DFT results

K3AuSe2 [R-3c] by PET-OMAD-S (machine-learned potential) => volume per atom 34 Å³ per atom [experimental value: volume 34.49 Å³/atom (diffraction)]